GW (G₀W₀@r2SCAN) gives Y2Ni2O7 (Fd-3m) a calculated band gap of 1.35 eV. G₀W₀@HSE06 gives LaCuOSe (P4/nmm) (structure relaxed at the r²SCAN level) a calculated band gap of 3.14 eV. Experiment gives it a band gap of 2.8 eV (ZrCuSiAs type). hybrid DFT (HSE06) predicts that TiGeSe3 (P-1) has a calculated band gap of 1.42 eV. GW (G₀W₀@r2SCAN) gives Y3CuSiS7 (P63) a calculated band gap of 3.05 eV. G₀W₀@r2SCAN predicts that Sr3Cu2Sc2O5S2 (I4/mmm) (on the r2SCAN structure) has a calculated band gap of 3.33 eV. Experiment gives it an optical gap of 3.1 eV (at an unstated temperature). GW (G₀W₀@HSE06) predicts that Cu2HgSnTe3Se (Cm) has a calculated band gap of 0.43 eV. hybrid DFT (HSE06) predicts that Ca2La3N4 (C2/m) has a calculated band gap of 0.52 eV. r2SCAN+U gives Y2CoFeO6 (C2/m) a calculated band gap of 1.86 eV. GW (G₀W₀@r2SCAN) predicts that TlCu2TaS4 (Ama2) has a calculated band gap of 2.97 eV. hybrid DFT (HSE06) gives Ac3Ru2O10 (C2/m) a calculated band gap of 0.90 eV. hybrid DFT (HSE06) predicts that Rb4AgZn3F12 (Im-3m) has a calculated band gap of 1.17 eV. GW (G₀W₀@r2SCAN) predicts that Cu2MgSiTe4 (I-42m) has a calculated band gap of 1.71 eV. G₀W₀@r2SCAN, plus r2SCAN's shift by spin-orbit coupling gives ThOTe (P4/nmm) (structure relaxed at the r²SCAN level) (remark: it relaxed far from the starting structure) a calculated band gap of 1.49 eV. Experimentally, it has an optical gap of 1.45 eV (at an unstated temperature, by optical absorption, on a single crystal). G₀W₀@HSE06 gives CsVO3 (Pbcm) (structure relaxed at the r²SCAN level) a calculated band gap of 5.85 eV. When CsVO3 (Pbcm) is measured, the optical gap is 3.37 eV (powder, indirect transition, Tauc plot). GW (G₀W₀@r2SCAN) predicts that AgInTeS (Cc) has a calculated band gap of 1.32 eV. hybrid DFT (HSE06) gives CaMn2AsO4 (C2) a calculated band gap of 2.18 eV. hybrid DFT (HSE06) predicts that Rb3K2UO6 (C2/m) has a calculated band gap of 1.02 eV. GW (G₀W₀@r2SCAN) predicts that MgRhF6 (R-3) has a calculated band gap of 1.78 eV. hybrid DFT (HSE06) predicts that NaV2Cl8 (C2/m) has a calculated band gap of 0.23 eV. hybrid DFT (HSE06) gives Fr3FeH6 (Fm-3m) a calculated band gap of 2.80 eV. hybrid DFT (HSE06) gives BiCu2NpO2S2 (P4mm) a calculated band gap of 1.08 eV. DFT (r2SCAN) gives Sr5Ge2As (I4/mcm) a calculated band gap of 0.45 eV. DFT (r2SCAN) predicts that Sr2TcH6 (Fm-3m) has a calculated band gap of 0.58 eV. evGW0 predicts that tetragonal BaTiO3 (P4mm) (on the r2SCAN structure) has a calculated band gap of 3.72 eV. When it is measured, the band gap is 3.3 eV (tetragonal).